First-principles data

We ran AM05 on SnPd4Ca2GeSi2 in P4mm ((2,2) superlattice) and found that its mean density of states in a window of roughly ±0.4 eV centred on EF is 0.509 states/eV per atom.

When PtAlMo6 in Pm-3 ((1,1) superlattice) is calculated with LAK, the mean density of states in a window of roughly ±0.4 eV centred on EF is 0.685 states/eV per atom.

When Sc3GeS2 in Immm is calculated with revTPSS, the mean density of states in a window of roughly ±0.4 eV centred on EF is 0.323 states/eV per atom.

When In3Al3Os2Hf4 in P-6m2 ((1,1) superlattice) is calculated with DFT-r2SCAN, the mean density of states in a window of roughly ±0.4 eV centred on EF is 0.590 states/eV per atom.

When Ga2B2N3Sb in R3m is calculated with GAM, the mean density of states in a window of roughly ±0.4 eV centred on EF is 0.102 states/eV per atom.

When GaPdNiSrSi in P4/nmm ((1,1) superlattice) is calculated with optB88-vdW, the mean density of states in a window of roughly ±0.4 eV centred on EF is 0.563 states/eV per atom.

When SnNb2SiAs2 in P21/m ((2,2) superlattice) is calculated with MGGAC, the mean density of states in a window of roughly ±0.4 eV centred on EF is 0.268 states/eV per atom.

When YHf2C3 in P-3m1 is calculated with DFT-HSE06, the mean density of states in a window of roughly ±0.4 eV centred on EF is 0.275 states/eV per atom.

When AgCuRu2Mg4 in P4/mmm ((2,2) superlattice) is calculated with DFT-r2SCAN, the mean density of states in a window of roughly ±0.4 eV centred on EF is 0.457 states/eV per atom.

We ran DFT-r2SCAN on Y4GePTe2 in Cmmm and found that its mean density of states in a window of roughly ±0.4 eV centred on EF is 0.247 states/eV per atom.

When FeLa2Ba in R3m is calculated with HISS, the mean density of states in a window of roughly ±0.4 eV centred on EF is 0.857 states/eV per atom.

When GaAlAu2Ba in Pmm2 ((1,1) superlattice) is calculated with rSCAN (remark: doubtful: differences from other cells or methods may come from unequal k-meshes, smearings or other settings), the mean density of states in a window of roughly ±0.4 eV centred on EF is 0.518 states/eV per atom.

When CoIrAl2 in P4/mmm (4 + 4 superlattice) is calculated with DFT-PBEsol, the mean density of states in a window of roughly ±0.4 eV centred on EF is 0.357 states/eV per atom, the spin polarization near the Fermi level is 8.29 % and the largest single-site spin moment (m_max) is 0.280 Bohr magnetons.

In experiments on UAsS (P4/nmm), the ordered moment is 1.24 μB (for U, 4 K, neutron powder diffraction). When UAsS in P4/nmm is calculated with PBEsol+SOC (remark: doubtful), the mean density of states in a window of roughly ±0.4 eV centred on EF is 1.411 states/eV per atom, the largest single-site spin moment (m_max) is 1.457 Bohr magnetons and the maximum on-site orbital magnetic moment (absolute value) is 1.829 Bohr magnetons.

When hexagonal close-packed lutetium is calculated with LAK, the mean density of states in a window of roughly ±0.4 eV centred on EF is 1.440 states/eV per atom.

We ran AM05 on PtPdLa2Ge4 in Amm2 ((1,1) superlattice) and found that its mean density of states in a window of roughly ±0.4 eV centred on EF is 0.399 states/eV per atom.